DFT results

rock-salt SrO, biaxially strained by -0.8% in the (001) plane / r²SCAN+D3(BJ)-ATM (remark: without LO-TO splitting) / highest phonon wavenumber at q = 0 (without LO–TO splitting) 236 1/cm; vs observed: unstrained SrO (Fm-3m): highest zone-centre phonon 224.2 cm⁻¹ (TO mode)
trigonal TiTaGaC (space group P-3m1), under biaxial strain of +3% in the (0001) plane, other dimensions fixed / MACE-MPA-0 (machine-learned potential) / softest optical mode frequency at q = 0 (negative if unstable) 71.77 1/cm